Calculated properties

Ga3Al2Sb5 [R3m], (11-20) surface, 6.6 Å film; PBE; ionization potential 4.71 eV
Ti3Se4 [P63/m], (0001) surface, 5.3 Å film; LDA; ionization potential 4.71 eV
CuSn4 [No. 68], (110) face, 11.1 Å thick layer; PBEsol; average distance from each atom to its closest neighbor 2.656 Å; slab thickness d between the centres of the outermost atoms 10.06 Å; smallest interatomic separation 2.626 Å
Hf2CSn MAX phase [P63/mmc]; r2SCAN; cell length a 3.330 Å; lattice parameter c 14.38 Å; vs lab value: a = 3.32, c = 14.388 Å
CaCuH3 [Pm-3m], Co substituting for Cu, 1 in 8; PBEsol; cell length a 3.554 Å; ⟨d⟩ from the doped site to its 6 NNs 1.662 Å; volume change per atom -1.093 %
Ti4AlSi3 [I4/mmm], Ta substituting for Ti, 25% Ta; PBE; electronic density of states near the Fermi level (within about 0.4 eV) 0.578 states/eV per atom
Co3Cu [No. 187]; PET-OMat-S (machine-learned potential); heat of formation 0.07 eV atom⁻¹
Hf2TaNb2N5 [No. 44]; SCAN (remark: doubtful: it includes the strain energy of another functional's geometry); heat of formation -1.41 eV atom⁻¹
rock-salt TiN [Fm-3m], neutral N vacancy, 32-atom cell; r2SCAN; avg. 1NN radial relaxation around the defect (+ outward, − inward) 0.074 Å; greatest distance moved by any host atom 0.074 Å
Cd5HgSe3Te3 [No. 8], (010) face, 6.7 Å thick layer; r2SCAN (remark: doubtful: it includes the strain energy of another functional's geometry); surface energy per unit area 0.31 J m-2
Ba4Pt2LiAuAs4 [No. 44]; PBEsol; enthalpy of mixing ΔH_mix from the P-6m2 end members Ba2PtAuAs2 and Ba2PtLiAs2 1.629 meV/atom
InAlAsBi [No. 160]; PET-OMAD-S (machine-learned potential); heat of formation -0.07 eV atom⁻¹
CaMoO4, (001) film, about 8 Å thick, with S for the outermost O; LDA; calculated smallest direct gap 1.602 eV
HfZr2CN2 [P3m1], S substituting for N (next to 3 Hf and 3 Zr), 12.5% S; r2SCAN+rVV10; electronic density of states near the Fermi level (within about 0.4 eV) 0.257 states/eV per atom
Cs4AgAu3O4 [No. 42]; PBEsol (remark: doubtful); hole effective mass (harmonic mean over directions) 3.854 m0
Hg3Cd2SeTe4 [No. 8]; r2SCAN; ρ_calc 6.888 g cm⁻³; average distance from each atom to its closest neighbor 2.777 Å; cell length a 23.85 Å; cell length b 4.595 Å; lattice parameter c 6.472 Å; lattice parameter β (conventional cell) 105.7 deg
cubic ZrN, (001) face, 20.5 Å thick layer; PBEsol; work function 2.31 eV; vs lab value: ZrN (Fm-3m): work function = 3.9 eV
tetradymite-type Bi2Se2Te; PET-OMat-S+D3(BJ) (machine-learned potential); atomic volume 30.1 Å^3/atom; vs lab value: volume = 29.43 Å³/atom (diffraction)
Rb2SbCl6 [Fm-3m], (111) surface, 17.5 Å film; r2SCAN+rVV10; electronic density of states near the Fermi level (within about 0.2 eV) 0.364 states/eV per atom
VTaC2 [No. 174]; PBE; electronic density of states near the Fermi level (within about 0.4 eV) 0.532 states/eV per atom
InGaAs2 [P3m1], Al substituting for Ga, under -1.5% of biaxial strain in the (0001) plane, 1 in 9; PBE; cell length a 4.147 Å; lattice parameter c 7.003 Å; ⟨d⟩ from the doped site to its 4 NNs 2.507 Å; volume change per atom -0.035 %
MoPBr [P63mc], sheet, 1 layer; optB88-vdW (remark: doubtful); CBM depth below vacuum 5.91 eV
WMoGeSi3 [No. 38], (010) face, 4.6 Å thick layer; PBEsol; work function 4.47 eV
HfNi2GaAs [No. 107]; PBE; calculated band-gap energy 0.00 eV
Al3GaN4, sheet; PBE; CBM depth below vacuum 2.53 eV
TiVO4 [No. 113], (100) face, 9.2 Å thick layer; PBE; work function 5.65 eV
NbSSe [P-6m2], Mo substituting for Nb (next to 6 S), 1 in 8; PBE+D3(BJ); ΔE_sub 0.66 eV
Zr2NbN3 [P-3m1], (10-10) surface, 8.4 Å film; PBE; average distance from each atom to its closest neighbor 2.131 Å; slab thickness d between the centres of the outermost atoms 7.031 Å; smallest interatomic separation 1.964 Å
TaTe4 [No. 124]; PET-OMat-S (machine-learned potential); G_VRH 10.76 GPa; Young's modulus (Voigt–Reuss–Hill average) 28.88 GPa; single-crystal elastic constant C11 38.67 GPa; single-crystal elastic constant C12 33.31 GPa; single-crystal elastic constant C13 6.77 GPa; single-crystal elastic constant C33 111.7 GPa
GeSi2 [No. 12], (100) face, 11.8 Å layer with hydrogen surface passivation; MS2; CBM depth below vacuum 3.49 eV
Cu12AlZnBi2 [P-6m2], Pb substituting for Bi, 25% Pb; PBEsol; cell length a 5.473 Å; lattice parameter c 8.394 Å; ⟨d⟩ from the doped site to its 12 NNs 2.727 Å; volume change per atom -0.565 %
Al2NP [No. 156], (11-20) face, 7.0 Å thick layer; PBE; average distance from each atom to its closest neighbor 1.976 Å; slab thickness d between the centres of the outermost atoms 6.397 Å; smallest interatomic separation 1.820 Å